Calculated properties

* rhombohedral Sn$_2$AsS (R-3m), -3.6% [11-20] uniaxial strain: PET-OMat-S (machine-learned potential) (remark: without LO-TO splitting) highest zone-center phonon 158 cm-1
* tetragonal PtPd$_2$V (P4/mmm), ε$_{biax}$ = -2.4% in the (100) plane, all other strains zero: HSE06 hybrid DFT (remark: without LO-TO splitting) highest zone-center phonon 243 cm-1
* Ga5PAs4 (R3m): PET-OMAD-S+D3(BJ) (machine-learned potential) (remark: without LO-TO splitting) highest zone-center phonon 364 cm-1
* W2AlSb3 (P-4m2): DFT (PBEsol) (remark: without LO-TO splitting) highest zone-center phonon 355 cm-1
* BeTe (F-43m), +1.12% shear strain between [110] and [001]: r2SCAN meta-GGA (remark: without LO-TO splitting) highest zone-center phonon 460 cm-1 [experiment: BeTe (F-43m): highest zone-centre phonon = 461 cm⁻¹ (film, Raman scattering)]
* hexagonal AcNaSbH (P-6m2), -1% [0001] uniaxial strain: rVV10 (remark: without LO-TO splitting) highest zone-center phonon 837 cm-1
* tetragonal ZnCu$_2$GeTe$_4$ (I-4), -1% [100] uniaxial strain: DFT (PBEsol) (remark: without LO-TO splitting) highest zone-center phonon 213 cm-1
* orthorhombic B$_4$AlSb$_3$As$_2$ (Imm2), +2.25% [001] uniaxial strain: r2SCAN meta-GGA (remark: without LO-TO splitting) highest zone-center phonon 600 cm-1
* orthorhombic GaBiO$_3$ (Pcca), -2.4% [001] uniaxial strain: DFT (PBEsol) (remark: without LO-TO splitting) highest zone-center phonon 707 cm-1
* trigonal TiWSe$_3$Te (P3m1), ε$_{biax}$ = -4.5% in the (0001) plane: r2SCAN+D3(BJ) (remark: without LO-TO splitting) highest zone-center phonon 368 cm-1
* orthorhombic Pt$_2$Mo (Immm), -3% axial strain along [010] at fixed cross-section: PET-OMAD-S (machine-learned potential) (remark: without LO-TO splitting) highest zone-center phonon 209 cm-1
* KNa2Ag3SbP (R3m): r2SCAN meta-GGA (remark: without LO-TO splitting) highest zone-center phonon 313 cm-1
* rhombohedral In$_2$SnSe$_2$Te$_2$ (R3m): r2SCAN+rVV10 (remark: without LO-TO splitting) highest zone-center phonon 182 cm-1
* BaCu2Bi2 (P4/nmm): PET-OMat-S (machine-learned potential) (remark: without LO-TO splitting) highest zone-center phonon 151 cm-1
* trigonal AlAsSiSe (P3m1), +1% [11-20] uniaxial strain: rVV10 (remark: without LO-TO splitting) highest zone-center phonon 475 cm-1
* tetragonal YLa$_2$Ag (I-4m2): PET-MAD-S 1.6 (machine-learned potential) (remark: without LO-TO splitting) highest zone-center phonon 121 cm-1
* Ga2AsSb (P3m1), at 8 GPa: DFT (PBEsol) (remark: without LO-TO splitting) highest zone-center phonon 288 cm-1
* Ca2SnTe3 (Immm), +2% uniaxial strain along [010], other dimensions held: DFT (PBEsol) (remark: without LO-TO splitting) highest zone-center phonon 180 cm-1
* tetragonal ZnRh$_2$Hf (P4/mmm): HSE06 hybrid DFT (remark: without LO-TO splitting) highest zone-center phonon 220 cm-1
* rhombohedral Ba$_2$NF (R-3m): r2SCAN meta-GGA (remark: without LO-TO splitting) highest zone-center phonon 392 cm-1
* tetragonal RuSr$_2$N$_2$ (I4/mmm): PET-MAD-S 1.6 (machine-learned potential) (remark: without LO-TO splitting) highest zone-center phonon 797 cm-1
* rhombohedral Bi$_4$Ga$_4$CdTe (R3m), ε$_{biax}$ = -1.5% in the (11-20) plane: DFT (PBEsol) (remark: without LO-TO splitting) highest zone-center phonon 197 cm-1
* orthorhombic Ga$_2$Ag$_3$Ca (Cmmm): HSE06 hybrid DFT (remark: without LO-TO splitting) highest zone-center phonon 215 cm-1
* Cu3WAs2 (P-4m2): PET-OMat-S (machine-learned potential) (remark: without LO-TO splitting) highest zone-center phonon 244 cm-1
* orthorhombic GaInB$_2$N$_4$ (Amm2): PET-MAD-S 1.6 (machine-learned potential) (remark: without LO-TO splitting) highest zone-center phonon 962 cm-1
* orthorhombic GaNb (Cmcm), ε$_{biax}$ = -1% in the (010) plane: HSEsol (remark: without LO-TO splitting) highest zone-center phonon 321 cm-1
* NiAuIn (Imma), +3% uniaxial strain along [010]: DFT (PBEsol) (remark: without LO-TO splitting) highest zone-center phonon 249 cm-1
* rhombohedral AsGa$_2$Al$_2$N$_5$ (R3m): r2SCAN meta-GGA (remark: without LO-TO splitting) highest zone-center phonon 717 cm-1
* rhombohedral MnMgC$_2$O$_6$ (R-3), ε$_{biax}$ = -1.5% in the (10-10) plane: PET-OMat-S (machine-learned potential) (remark: without LO-TO splitting) highest zone-center phonon 1415 cm-1
* tetragonal Pt$_2$YLaB$_2$N$_2$ (P4mm): DFT (PBEsol) (remark: without LO-TO splitting) highest zone-center phonon 1107 cm-1
* MgGe2O5 (Cmcm): rigid-ion Morse (force field) (remark: without LO-TO splitting) highest zone-center phonon 926 cm-1
* Pb4SSe2Te (R3m), at 6 GPa: PBE0 (remark: without LO-TO splitting) highest zone-center phonon 225 cm-1